half-Heusler ErNiSb
functional: r²SCAN
volume per atom: 20.5 A^3/atom
observed: volume 20.55 Å³/atom (diffraction)

Nb₂Mn₄FeB₂ [Pmmn]
functional: r²SCAN
volume per atom: 12.8 A^3/atom

Cu₂PtSe₆ [Pnnm]
functional: r²SCAN
volume per atom: 20.0 A^3/atom

NiMo₂O₇ [P2₁]
functional: PBE
volume per atom: 17.4 A^3/atom

CsCuBeS2 [Cmme]
functional: r²SCAN
volume per atom: 22.5 A^3/atom

zirconium(III) chloride [Pmmn]
functional: r²SCAN+D4
volume per atom: 25.6 A^3/atom
observed: ZrCl3 (C2/m): volume 40.84 Å³/atom (diffraction)

LiAuSb [F4̄3m]
functional: PBE
volume per atom: 21.7 A^3/atom

Ti₅PdSb₂ [P4̄m2]
functional: r²SCAN
volume per atom: 17.3 A^3/atom

Tl₂Cu₂SiSe₄ [C2]
functional: r²SCAN+rVV10
volume per atom: 22.7 A^3/atom

Ce6YTh [I4mm], no spin
functional: r²SCAN
volume per atom: 27.9 A^3/atom

NaYMn₂O₆ [R32]
functional: r²SCAN
volume per atom: 10.0 A^3/atom

Ba₂InO₃Cl [P4/nmm]
functional: r²SCAN
volume per atom: 19.3 A^3/atom

Fe2F5 [C2/c]
functional: r²SCAN+U
volume per atom: 12.8 A^3/atom

CsBF4 [P42/nmc]
functional: r²SCAN
volume per atom: 18.4 A^3/atom
observed: CsBF4 (Pnma): volume 18.12 Å³/atom (diffraction)

orthoferrite SmFeO3 [Pnma]
functional: HSE06
volume per atom: 11.6 A^3/atom
observed: volume 11.63 Å³/atom (diffraction)

RbAlC [C2/m]
functional: r²SCAN+rVV10
volume per atom: 23.2 A^3/atom

MoOBr4 [I4]
functional: r²SCAN+rVV10
volume per atom: 25.9 A^3/atom

CuNbTe2 [P63mc]
functional: r²SCAN+rVV10
volume per atom: 22.9 A^3/atom

argentic fluoride [I4₁/a]
functional: r²SCAN
volume per atom: 21.0 A^3/atom
observed: AgF2 (Pbca): volume 13.80 Å³/atom (diffraction)

CaMg2GaN3 [P63mc]
functional: r²SCAN
volume per atom: 12.6 A^3/atom

PrAsOS₂ [P2₁/c]
functional: PBE
volume per atom: 23.0 A^3/atom

Tm₂NiGe₃ [Fmmm]
functional: PBE
volume per atom: 19.3 A^3/atom

Li4Ga [I4/m]
functional: PBE
volume per atom: 16.6 A^3/atom

KMg₂Zn₂P₃ [R3̄m]
functional: r²SCAN+rVV10
volume per atom: 21.2 A^3/atom